Computed values

In the lab, Cu2 In1 Tm1 (Fm-3m) shows a volume of 17.25 Å³/atom (diffraction). Calculations on cubic Cu2 In1 Tm1 in Fm-3m with DFT (r2SCAN) yield a volume of 17 Å³/atom. With r2SCAN+rVV10, we obtain for monoclinic As1 Se6 Ti2 in C2/m an elastic constant (C11) of 46.9 GPa, an elastic constant (C12) of 23.2 GPa, an elastic constant (C13) of 35.4 GPa, an elastic constant (C22) of 106 GPa, an elastic constant (C23) of 25.8 GPa and an elastic constant (C33) of 59.5 GPa. With r2SCAN+U, we obtain for orthorhombic F6 Mo1 Rb1 in Immm a quadrupole coupling size (Mo) of 9.31 MHz and a highest NQR line (Mo) of 2.79 MHz. With r2SCAN+rVV10, we obtain for monoclinic Br1 Cl2 Sc1 Y1 in C2/m a field gradient Vzz (Y) of -2.62 ×10²¹ V/m², a field gradient's asymmetry (Y) of 0.27, a field gradient Vzz (Sc) of -0.62 ×10²¹ V/m², a field gradient's asymmetry (Sc) of 0.57, a quadrupole coupling size (Sc) of 3.29 MHz and a highest NQR line (Sc) of 0.680 MHz. With DFT (r2SCAN), we obtain for rhombohedral Ba1 Cr6 S8 in R-3 a largest spin moment within a sphere of 2.91 μB. With DFT (r2SCAN), we obtain for monoclinic Ga2 La6 N1 in C2/m an interband ε2 (3 eV) of 8.7 and an interband ε2 (5 eV) of 6.3. Calculations on orthorhombic Ag3 Mg2 Sr1 in Cmcm with DFT (r2SCAN) yield a states at the Fermi level of 0.43 per eV per atom. With DFT (r2SCAN), we obtain for orthorhombic Al1 Ba3 H1 O4 in Pnma an elastic constant (C44) of 43.6 GPa, an elastic constant (C55) of 39.0 GPa and an elastic constant (C66) of 37.1 GPa. Calculations on monoclinic Am1 Nb1 O6 Yb2 in Pc with DFT (r2SCAN) yield an electrons per atom (filled shells, Yb 5d) of 1.0, a band centre from the Fermi level (filled shells, Yb 5d) of -5.69 eV, an electrons per atom (filled shells, Yb 4f) of 13.5, a band centre from the Fermi level (filled shells, Yb 4f) of -0.95 eV, an electrons per atom (filled shells, Am 6d) of 1.0 and a band centre from the Fermi level (filled shells, Am 6d) of -5.58 eV. Calculations on MgHf3Co4 in R-3m with DFT (r2SCAN) yield a plasma frequency of 3.90 eV, a rms Fermi velocity of 5.12 ×10⁵ m/s, a resistivity times mean free path of 17.2 ×10⁻¹⁶ Ω m², a lowest plasma frequency of 3.84 eV, a highest plasma frequency of 3.94 eV and a resistivity times mean free path along best axis of 17.0 ×10⁻¹⁶ Ω m². Calculations on monoclinic C17H17O5P in P21 with r2SCAN+rVV10 shifted to the HSE06 gap yield a refractive index at long wavelengths of 1.80, an electronic permittivity of 3.23, a refractive index at 589 nm of 1.88, a birefringence at long wavelengths of 0.340, a birefringence at 589 nm of 0.442 and a Abbe number of 9.6. With DFT (r2SCAN), we obtain for monoclinic Au6 Ge1 Sn2 in C2/m a colour CIELAB (L*) of 87, a colour CIELAB (a*) of 1, a colour CIELAB (b*) of 3 and a colour CIELAB (C*) of 3. Calculations on tetragonal Al1 Ga1 Te4 Zn1 in I-4 with r2SCAN+rVV10 yield a mean electron mass of 0.34 m_e. With r2SCAN+rVV10, we obtain for monoclinic C11H14ClNO2 in P21 an energy above hull of 189 meV/atom, a cohesive energy of 4.70 eV/atom and a density of 1.42 g/cm³. With DFT (r2SCAN), we obtain for tetragonal B1 Mn3 in I-4 a largest spin moment within a sphere of 2.87 μB, a mean spin splitting in the top 1 eV of filled states of 0.050 eV, a mean spin splitting in the bottom 1 eV of empty states of 0.050 eV and a largest spin polarisation of a current of 12 %. Calculations on monoclinic Cs1 I6 K2 Tl3 in C2/m with r2SCAN+rVV10 yield an energy above hull of 31 meV/atom, a cohesive energy of 2.73 eV/atom, a density of 4.89 g/cm³ and a formation energy with spin-orbit coupling of -1.145 eV/atom. With r2SCAN+rVV10, we obtain for monoclinic Cs1 P2 Rh1 S7 in C2 a calculated least direct gap of 1.73 eV. Calculations on monoclinic Ca1 Fe1 Nb1 O7 Zr1 in Cc with r2SCAN+U yield a nearest neighbours (Fe–O) of 1.85 Å, a nearest neighbours (Nb–O) of 1.86 Å, a nearest neighbours (Zr–O) of 2.02 Å and a nearest neighbours (Ca–O) of 2.39 Å. Calculations on the 193Ir Mössbauer parameters of orthorhombic In2 Ir1 Mg6 in Immm with DFT (r2SCAN) yield an isomer shift against Ir metal (Ir) of 0.10 mm/s. Calculations on YAlB4 in Cmmm with DFT (r2SCAN) yield a nearest neighbours (B–B) of 1.72 Å, a nearest neighbours (Al–B) of 2.30 Å and a nearest neighbours (Y–B) of 2.64 Å. Calculations on BiAl2S4 in P4/nnc with DFT (r2SCAN) yield a mean Bader basin volume (Bi) of 28.2 Å³, a mean Bader basin volume (Al) of 5.2 Å³ and a mean Bader basin volume (S) of 32.7 Å³. Calculations on orthorhombic Pt3 Se8 Ta2 in Pbam with DFT (r2SCAN) yield an elastic constant (C44) of 7.8 GPa, an elastic constant (C55) of 13.1 GPa and an elastic constant (C66) of 29.9 GPa. Calculations on orthorhombic Ag6 Ca1 In6 in Immm with DFT (r2SCAN) yield a nearest neighbours (Ag–Ag) of 2.86 Å, a nearest neighbours (Ag–In) of 2.88 Å, a nearest neighbours (In–In) of 2.96 Å and a nearest neighbours (Ca–In) of 3.35 Å. Calculations on monoclinic C6H12N2NiO6 in P21 with r2SCAN+U+rVV10 yield an effective density of valence states at 300 K of 1.7e+20 per cm³, a distance to the next valence band of its spin of 0.00 eV and a distance to the valence top of the other spin of 0.58 eV.